WRhNi2 (#139), -1% biaxial strain in the (100) plane / r2SCAN / unit-cell parameter c: 7.397 Å / crystal density: 13.53 g/cm3 / ⟨dNN⟩: 2.585 Å / shortest W nearest-neighbour distance: 2.583 Å / distance from W to its farthest first-shell neighbor: 2.622 Å / strain along the (100) plane normal: 1.226 %
Ga2Al3BAs6 (#8), -1.2% biaxial strain in the (010) plane / PET-OMAD-S (machine-learned potential) / energy relative to the unstrained structure: 3.003 meV/atom / average in-plane normal stress (+ tensile, − compressive): -1.909 GPa
HfOS (P213) / r2SCAN / lattice parameter along the a axis: 5.681 Å / crystal density: 8.209 g/cm3 / ⟨dNN⟩: 2.240 Å / shortest Hf nearest-neighbour distance: 2.075 Å / distance from Hf to its farthest first-shell neighbor: 2.075 Å; vs measured: a = 5.682 Å (single crystal, X-ray diffraction)
PtCo2Pd (#156), on the lattice of FeCo2Pd / HSE06 / net magnetization: 1.15 μB/atom
Hf4Ta4MnRu7 (P-43m) / r2SCAN / ΔEf: -0.56 eV/atom
sellaite (magnesium fluoride), +3% biaxial strain in the (110) plane / DD-r²SCANH / calculated bandgap: 13.29 eV; vs measured: unstrained MgF2 (P42/mnm): band gap = 12.4 eV (reflectance)
C6Al2Cl10N2S4 (#2), at 6 GPa / optB88-vdW / calculated bandgap: 0.95 eV
Hf3PdCoAuAl3 (#174) / r2SCAN / atomic volume: 16.9 Å³/atom
Cu2CaGeSe4 (I-42m) / r2SCAN / crystal density: 4.812 g/cm3 / ⟨dNN⟩: 2.456 Å / lattice parameter along the a axis: 6.165 Å / unit-cell parameter c: 10.09 Å / mean distance d_avg of the 4 nearest atoms from the Ca site: 2.863 Å
chalcopyrite silver aluminum telluride, at 4.5 GPa / DD-r²SCANH / calculated bandgap: 2.63 eV; vs measured: AgAlTe2 (chalcopyrite, I-42d) at ambient pressure: band gap = 2.27 eV (direct)
C4H6O2Te2 (#2) / r²SCAN+D4 / calculated bandgap: 1.26 eV
Au4Cu3Li (#139) / HSE06 / lowest zone-center optical phonon frequency (negative if imaginary): 59.13 cm⁻¹
Sc5Mn4Pd (P4/mmm) / PBEsol / mean density of states in a window of roughly ±0.2 eV centred on EF: 1.259 states/eV per atom / near-EF spin polarization: -71.60 % / maximum site-projected spin moment: 2.286 μ_B
RbBeP (P63/mmc) / r2SCAN / crystal density: 3.094 g/cm3 / ⟨dNN⟩: 2.615 Å / lattice parameter along the a axis: 3.760 Å / unit-cell parameter c: 11.00 Å / mean distance d_avg of the 12 nearest atoms from the Rb site: 3.503 Å
Cd3Zn2STe4 (#8), at 3 GPa / HSE06 / lattice parameter along the a axis: 14.38 Å / unit-cell parameter b: 4.334 Å / unit-cell parameter c: 10.62 Å / crystal density: 5.822 g/cm3 / ⟨dNN⟩: 2.569 Å / shortest Te nearest-neighbour distance: 2.612 Å
ferroelectric KDP / r2SCAN / ΔEf: -2.00 eV/atom; vs measured: KH2PO4 (I-42d): formation enthalpy = -362.7 kcal/mol, or -1.966 eV/atom (298 K, relative to white phosphorus)
Mg3Hg3S4Se2 (#156) / PBEsol (remark: doubtful: the gap is so narrow that the bands may be inverted) / conduction-band effective mass: 0.08 m₀
HfTiZr4In4 (#83) / r2SCAN / near-EF spin polarization: -11.90 %
TiNbRh6In4 (Pmmm) / HSE06 / mean density of states in a window of roughly ±0.4 eV centred on EF: 0.452 states/eV per atom
Zr2WRu3Si3 (#38), +3% biaxial strain in the (001) plane / SG4 / atomic volume: 15.4 Å³/atom
VPt (#221) / r²SCAN+rVV10 / atomic volume: 15.0 Å³/atom; vs measured: VPt (P4/mmm): volume = 14.08 Å³/atom (diffraction)
Ag2CuAu9 (#12) / HISS+SOC / calculated bandgap: 0.00 eV
UNi2Al3 (#191) / rMS-RPBEl (remark: not the ground state) / net magnetization: 0.30 μB/atom
Mg8Ag6AlSn (#139) / HSE06 / atomic volume: 19.2 Å³/atom
YSc4Ir5 (#123) / r2SCAN / calculated bandgap: 0.00 eV
Y3Ni3Zn2N2 (#166) / MS-B86bl / mean density of states in a window of roughly ±0.4 eV centred on EF: 0.435 states/eV per atom
Ag3BiSe4 (#121), +1.2% biaxial strain in the (001) plane / r2SCAN / mean density of states in a window of roughly ±0.2 eV centred on EF: 0.517 states/eV per atom / energy relative to the unstrained structure: 0.698 meV/atom / average in-plane normal stress (+ tensile, − compressive): 0.308 GPa
Li3NbS2Se2 (#35), +1.6% biaxial strain in the (100) plane, other dimensions held / SCAN (remark: doubtful) / harmonic mean of the directional hole effective masses: 1.978 m₀
ZrTaRu2 (#123), +2.4% uniaxial strain along [100] / HSE06 / calculated bandgap: 0.00 eV
Li2ZnNiF7 (Ima2) / r2SCAN / maximum site-projected spin moment: 2.200 μ_B
Nb6NiAu (#200) / SevenNet-l3i5 (machine-learned potential) (remark: without LO-TO splitting) / highest optical phonon frequency at Γ: 241 cm⁻¹
V3PtB4 (#47), +1.5% biaxial strain in the (001) plane / r2SCAN / mean density of states in a window of roughly ±0.2 eV centred on EF: 0.720 states/eV per atom / energy relative to the unstrained structure: 5.165 meV/atom / average in-plane normal stress (+ tensile, − compressive): 6.095 GPa